First-principles data

According to HISS, a (010)-oriented surface of Pb3S2Te in No. 15 (19.5 Å thick layer) has a computed smallest direct gap of 0.904 eV.
According to HSE06, the (11-20) surface of Ga3NPSb in P3m1 (3.7 Å film) has a computed smallest direct gap of 2.560 eV.
At the rev-vdW-DF2 level, a sheet of Mo2S2SeTe in Cm (1 layer) shows a computed smallest direct gap of 1.387 eV.
At the TASK level, Ge2Si in No. 36 shows a computed smallest direct gap of 0.939 eV.
At the PBEsol level, a (110)-oriented surface of chalcopyrite MgSnSb2 (4.6 Å thick layer) shows a computed smallest direct gap of 0.904 eV.
According to LDA, the (100) surface of Cu2SiS3 in Cmc21 (16.2 Å film) has a computed smallest direct gap of 1.666 eV. Experiment gives bulk Cu2SiS3 (Cc) a band gap of 2.56 eV (powder).
According to HSE06, a (001)-oriented surface of BaCu2HfSe4 in No. 23 (8.5 Å thick layer) has a computed smallest direct gap of 3.058 eV.
According to WC, a (11-20)-oriented surface of In5NP3As in No. 160 (8.1 Å thick layer) has a computed smallest direct gap of 0.877 eV.